DFT results

* Si5Ge3 (space group P-43m): r2SCAN volume 21.0 Å³ per atom
* GaN (gallium(III) nitride): Tersoff (force field) volume 11.4 Å³ per atom [lab value: volume = 11.52 Å³/atom (diffraction)]
* CaPbH4 (space group Pmn21): r2SCAN volume 13.0 Å³ per atom
* WC-type NbN (space group P-6m2): PBEsol volume 10.6 Å³ per atom [lab value: volume = 10.44 Å³/atom (diffraction)]
* ZnSe (zinc(II) selenide): PBE volume 23.6 Å³ per atom [lab value: volume = 22.76 Å³/atom (diffraction)]
* Ca2Cd2AsPCl2 (space group Pmm2): PBE volume 28.5 Å³ per atom
* HfZrTi3MoN6 (space group Cm): PBEsol volume 10.2 Å³ per atom
* TaAsP (space group C2/m): PBEsol volume 16.7 Å³ per atom
* Cd6S3TeSe2 (space group P31m): CHGNet 0.3.0 (machine-learned potential) volume 28.9 Å³ per atom
* CsPbCl3 (cesium lead trichloride) (space group Pnma): PBEsol volume 32.3 Å³ per atom [lab value: CsPbCl3 (Pm-3m): volume = 35.22 Å³/atom (diffraction)]
* ZrHfGe2O8 (space group I-4): SevenNet-0 (machine-learned potential) volume 10.7 Å³ per atom
* SnCSi10 (space group C222): PBEsol volume 18.8 Å³ per atom
* corundum vanadium trioxide: PBEsol volume 9.4 Å³ per atom [lab value: volume = 9.86 Å³/atom (diffraction)]
* SnSi2O6 (space group C2): PBE volume 14.9 Å³ per atom
* Al3Rh2Ru (space group P-3m1): MACE-MPA-0 (machine-learned potential) volume 13.5 Å³ per atom
* LaB2O4Cl (space group P-1): AM05 volume 13.4 Å³ per atom [lab value: volume = 13.53 Å³/atom (diffraction)]
* theta-Al2Cu (space group I4/mcm): PBE volume 14.9 Å³ per atom [lab value: volume = 14.96 Å³/atom (diffraction)]
* Pd2Co3 (space group I4/mmm): MEAM (force field) volume 12.5 Å³ per atom
* NaCl-type lutetium monobismuthide: PBE volume 30.0 Å³ per atom
* Pb3SiGe4 (space group P-43m): PBE volume 30.2 Å³ per atom
* La2PbO4 (space group Cmcm): r2SCAN volume 17.9 Å³ per atom
* alpha-gallia (space group R-3c): SevenNet-0 (machine-learned potential) volume 10.1 Å³ per atom [lab value: Ga2O3 (C2/m): volume = 10.44 Å³/atom (273 K, diffraction)]
* K2Na2H4SeS3 (space group Cm): r2SCAN volume 21.1 Å³ per atom
* CaGe2 (calcium digermanide) (space group P63mc): PBEsol volume 23.1 Å³ per atom